First-principles data

| crystal | space group | case | experiment | functional | remark | result |
|---|---|---|---|---|---|---|
| coronene (C24H12) | - | at p = 2 GPa | C24H12 (P21/c) at ambient pressure: volume 9.92 Å³/atom (diffraction) | HSE06+D3(BJ) | - | volume 8 Å³ per atom |
| Co3Ag4Cu5 | P3m1, No. 156 | - | - | hybrid DFT (HSE06) | - | volume 14 Å³ per atom |
| In4GaAs3Bi2 | Imm2, No. 44 | - | - | BEEF-vdW | - | density of states within about 0.2 eV of the Fermi energy 0.491 states/eV per atom |
| HfAu4Hg | C2/m | - | - | HISS | - | theoretical E_g 0.0 eV |
| ordered Mg0.6Zn0.4S0.2Te0.8 | R3m, No. 160 | with the lattice vectors of Cd3Zn2STe4 | - | HISS | - | theoretical E_g 2.0 eV |
| C4H4I2CdN2 | C2/c, No. 15 | - | - | rVV10 | - | lowest zone-centre optic mode frequency (negative when imaginary) 23.40 cm-1 |
| orthorhombic SZO | Pnma, No. 62 | - | - | hybrid DFT (HSE06) | - | maximum distance from Sr to its first-shell neighbors 2.899 angstrom |
| MoPt3Si5 | P3m1, No. 156 | - | - | PET-OMat-S (machine-learned potential) | - | E_form -0.3 eV per atom |
| Co3Ge2Se2 | R-3m, No. 166 | - | - | rSCAN | doubtful: it includes the strain energy of another functional's geometry | E_form 0.0 eV per atom |
| Pt3AgCu4 | P2/m, No. 10 | - | - | PET-OMat-S (machine-learned potential) | - | lowest zone-centre optic mode frequency (negative when imaginary) 62.00 cm-1 |
| CsTiSe2 | C2/c, No. 15 | - | - | hybrid DFT (HSE06) | - | maximum local spin moment 0.900 μ_B |
| AuIn3Bi3 | I4mm, No. 107 | - | - | DFT (PBEsol) | - | mass density 10.54 g/cc; average nearest-neighbor distance 3.191 angstrom; a-axis length 3.368 angstrom; unit-cell parameter c 32.47 angstrom; average nearest-neighbor distance at the 12-coordinate Au site 3.132 angstrom |